Computed values

At the PET-OMAD-S+D3(BJ) (machine-learned potential) level, β-PbO (Pbcm) shows a volume of 17.7 Å³ per atom. In the lab, it shows a volume of 19.22 Å³/atom (diffraction).

According to r2SCAN meta-GGA, CrV$_2$CN$_2$ (Fmmm) ((001) biaxial strain, ε = +0.5%) (remark: doubtful) has a density of states within about 0.4 eV of the Fermi level of 0.512 states/eV per atom, a largest spin moment on one atom of 1.982 μB, an energy relative to the unstrained cell of 0.795 meV/atom and a mean in-plane stress, positive in tension of 2.600 GPa.

At the DFT (PBEsol) level, Cd$_2$NiO$_3$ (cadmium nickel oxide) (P$\bar{3}$m1) (uudd state) shows a largest spin moment on one atom of 1.480 μB, an energy relative to the parallel start of 13.00 meV per Ni atom and a density of states within about 0.4 eV of the Fermi level of 0.255 states/eV per atom.

At the DFT-LDA level, Sb4SeTe5 (Imm2) (remark: doubtful: it includes the strain energy of another functional's geometry) shows an energy of formation of -0.01 eV per atom.

At the HSE06 hybrid DFT level, CaGe$_4$O$_9$ (C2) shows a calculated band gap of 5.14 eV.

According to r²SCAN+rVV10, Ta$_2$WN$_3$ (tantalum tungsten nitride) (P3) has a density of states within about 0.4 eV of the Fermi level of 0.399 states/eV per atom.

According to SCAN, ZrCu$_4$Mg intermetallic (F$\bar{4}$3m) has a density of states within about 0.2 eV of the Fermi level of 0.385 states/eV per atom.

At the MACE-MPA-0 (machine-learned potential) level, HfCrAu$_6$ intermetallic (P4/mmm) (remark: not the ground state) shows a lowest optical phonon at the zone centre (negative if imaginary) of 46.80 cm⁻¹.

According to vdW-DF2, Ga4GeSb2Se (I-42m) has an elastic constant C44 of 26.89 GPa, a Poisson's ratio (Hill average) of 0.233, a longitudinal speed of sound in a polycrystal of 3.686 km/s, a transverse speed of sound in a polycrystal of 2.175 km/s and an elastic Debye temperature of 229.9 K.

According to DFT (PBEsol), CoNi$_7$ intermetallic (Fm$\bar{3}$m) ((001) biaxial strain, ε = -1.5%) has a density of 9.532 g/cm³, a mean distance to the nearest neighbour of 2.411 Å, a shortest distance from Co to its first shell of neighbours of 2.411 Å, a longest distance from Co to its first shell of neighbours of 2.450 Å and a strain normal to the (001) plane of 1.685 %.

According to PET-OMat-S (machine-learned potential), Cs$_2$LiMnH$_6$ (cesium lithium manganese hydride) (P$\bar{3}$m1) has an energy of formation of -0.23 eV per atom.

At the PBEsol+DMFT level, Nb$_2$Cr$_3$Ru intermetallic (R$\bar{3}$m) shows a largest lasting moment of a d shell in the paramagnet of 0.360 μB, a largest instantaneous moment of a d shell of 2.031 μB and a mass enhancement of the quasiparticles of 1.271.

According to PET-OMat-S (machine-learned potential), Cr$_2$InTaO$_6$ (chromium indium tantalum oxide) (R3) has a lowest optical phonon at the zone centre (negative if imaginary) of -508.2 cm⁻¹.

According to SCAN0, MgSn$_2$I$_6$ (magnesium tin iodide) (C2/m) (cell parameters taken from MgGe$_2$I$_6$) has a calculated band gap of 3.14 eV.

According to r2SCAN meta-GGA, In2Ga3P5 (Cm) has a volume of 22.3 Å³ per atom.

At the BEEF-vdW level, AgCo$_4$Ni$_3$ intermetallic (P3m1) ((0001) biaxial strain, ε = -0.75%) shows a calculated band gap of 0.00 eV.

At the r²SCAN+D3(BJ) level, C$_4$H$_6$N$_2$S$_2$Sn (Pmmn) shows an energy of formation of -0.06 eV per atom.

At the HSE06 hybrid DFT level, Pb$_3$ZnSe$_4$ (lead zinc selenide) (R$\bar{3}$m) shows a volume of 26.5 Å³ per atom.

According to DFT-LDA, Na$_2$HF (P4/mmm) has a volume of 12.1 Å³ per atom.

At the r2SCAN meta-GGA level, Rb$_2$CaCl$_2$I$_2$ (I4/mmm) shows an elastic Debye temperature of 160.3 K.

According to HSE06 hybrid DFT, Ca$_2$ZrSnO$_6$ (calcium zirconium tin oxide) (Pmm2) (remark: doubtful: it includes the strain energy of another functional's geometry) has an energy of formation of -2.73 eV per atom.

At the DFT (PBEsol) level, Co3PtGe4 (C2/m) (remark: without LO-TO splitting) shows a top optical phonon of 319 cm⁻¹.

According to HSE06@PBE, powellite (CaMoO$_4$) ((001) biaxial strain, ε = -2%) has a calculated band gap of 5.23 eV. When unstrained CaMoO4 (I41/a) is measured, the band gap is 3.87 eV (powder, optical band gap).

According to SevenNet-0 (machine-learned potential), V$_4$SnC$_2$Se (P$\bar{6}$m2) has a lowest optical phonon at the zone centre (negative if imaginary) of 53.07 cm⁻¹.